Ni12CdAl3 (P4/mmm)
functional: PET-OMat-S (machine-learned potential)
volume: 11.7 Å³ per atom

Sn3PtS7Se (R3m)
functional: PBEsol
volume: 23.0 Å³ per atom

ordered Sc0.6Ga0.4N (I4/mmm)
functional: PBEsol
volume: 10.6 Å³ per atom

cadmium sulfide (CdS) (P3221)
functional: rev-vdW-DF2
remark: doubtful
volume: 21.1 Å³ per atom
measured: CdS (F-43m): volume = 24.81 Å³/atom (diffraction)

SnGe6C (P3m1)
functional: PBEsol
volume: 21.1 Å³ per atom

Mg2Pb (Fm-3m), +1% uniaxial strain along [110]
functional: PBE
volume: 28.0 Å³ per atom
measured: unstrained Mg2Pb (Fm-3m): volume = 26.38 Å³/atom (293 K, diffraction)

ZrSi3O8 (R3m)
functional: revPBE
volume: 20.6 Å³ per atom

beta-quartz silica, +1.2% isotropic strain within the (10-10) plane
functional: SevenNet-0 (machine-learned potential)
volume: 14.2 Å³ per atom
measured: unstrained SiO2 (P6222): volume = 13.23 Å³/atom (diffraction)

NbMo4 (Fmmm)
functional: PBE
volume: 16.2 Å³ per atom

PbSrTi2O6 (Fm-3m), -1% uniaxial strain along [001]
functional: r2SCAN
volume: 12.1 Å³ per atom

ordered AlP0.75As0.25 (Pm)
functional: PBEsol
volume: 21.1 Å³ per atom

titanium dichloride (TiCl2) (Fm-3m)
functional: PBEsol
volume: 19.0 Å³ per atom

ordered PbS0.5Se0.5 (Pmm2)
functional: PBE
volume: 28.8 Å³ per atom

ordered In0.5Ga0.5S0.25Se0.75 (P3m1)
functional: PBE+D3(BJ)
volume: 26.0 Å³ per atom

InGaAl2Sb4 (P-4m2), -1% uniaxial strain along [110]
functional: PET-OMAD-S+D3(BJ) (machine-learned potential)
volume: 29.1 Å³ per atom

In3GaN4 (P-43m)
functional: r2SCAN+rVV10
volume: 14.4 Å³ per atom

HfGe3O8 (Pm)
functional: PBEsol
volume: 13.7 Å³ per atom

ordered Zn0.5Hg0.5Se0.75Te0.25 (Pm), at a pressure of 4 GPa
functional: PET-MAD-S 1.6+D3(BJ) (machine-learned potential)
volume: 25.2 Å³ per atom

wurtzite zinc selenide (P63mc)
functional: PBEsol
volume: 22.4 Å³ per atom
measured: volume = 22.39 Å³/atom (diffraction)

trigonal selenium (P3221)
functional: PBE+D3(BJ)
remark: doubtful: it relaxed to a cell whose proportions differ from the given one's by over 8%
volume: 24.4 Å³ per atom
measured: volume = 27.10 Å³/atom (diffraction)

dicalcium cuprate (Ca2CuO3) (Immm)
functional: PBEsol
volume: 12.2 Å³ per atom
measured: volume = 12.56 Å³/atom (diffraction)

manganese(II) bromide (MnBr2) (C2/m)
functional: r2SCAN+rVV10
volume: 26.5 Å³ per atom

Ni2PtCuAl2 (P-4m2), at a pressure of 10 GPa
functional: r2SCAN
volume: 14.2 Å³ per atom

In2Ga3N5 (R3m)
functional: SevenNet-0+D3(BJ) (machine-learned potential)
volume: 13.2 Å³ per atom